Computed values

Hg2STe2Zn [P3m1, trigonal], (11-20) slab, t_film = 4.4 Å by HSEsol → VBM depth below vacuum 5.88 eV
CsHgNaTe2 [I-4m2, tetragonal], (100) slab, t_film = 4.8 Å by DFT-r2SCAN → VBM depth below vacuum 4.23 eV
alpha-tin(II) selenide [Pnma, orthorhombic], nanosheet, 1L by DFT (LDA) → VBM depth below vacuum 4.75 eV [experimental value: SnSe (orthorhombic (GeS-type, Pnma)): ionisation energy 4.92 eV ((100) face, XPS secondary cut-off)]
AlGa2P3 [Cc, monoclinic], (010) slab, t_film = 5.8 Å by DFT-PBEsol → VBM depth below vacuum 5.47 eV
Ga2PSb [P3m1], (11-20) surface, 4.1 Å film by DFT-PBEsol → VBM depth below vacuum 5.40 eV
SrCaSn [F-43m], (110) surface, 10.9 Å film by DFT-PBEsol → VBM depth below vacuum 3.26 eV
half-Heusler ZrPdGe [F-43m], (110) surface, 8.6 Å film by DFT-HSE06 → VBM depth below vacuum 4.03 eV
Cu2SSe3SiZn [Cm, monoclinic], (010) slab, t_film = 7.7 Å by DFT-r2SCAN → VBM depth below vacuum 5.54 eV
S2Se2SnTi [Imm2, orthorhombic], (110) slab, t_film = 15.3 Å by DFT-PBEsol → VBM depth below vacuum 5.81 eV
hafnium triselenide, S-on-Se substitution (3-fold site) in a sheet, 1/48 substitution by r²SCAN+D3(BJ)-ATM → VBM depth below vacuum 5.59 eV
Ir2NbSb2Y [Pmn21, orthorhombic], (010) slab, t_film = 9.0 Å by revTPSS → VBM depth below vacuum 3.38 eV
thallium(III) oxychloride, S-on-Cl substitution in a sheet, 1/8 substitution by DFT-PBEsol (remark: doubtful) → VBM depth below vacuum 7.19 eV
Pb4SnS5 [R-3m], (11-20) surface, 8.3 Å film by DFT-PBEsol → VBM depth below vacuum 4.41 eV
ordered Cd0.8Zn0.2S0.2Se0.8 [R3m, rhombohedral], (11-20) slab, t_film = 4.2 Å by DFT-HSE06 → VBM depth below vacuum 6.38 eV
Ga3Al2P2Sb3 [R3m], (11-20) surface, 4.1 Å film by DFT (LDA) → VBM depth below vacuum 5.43 eV
InLaPo2 [Amm2, orthorhombic], (110) slab, t_film = 9.7 Å by DFT-PBEsol → VBM depth below vacuum 3.66 eV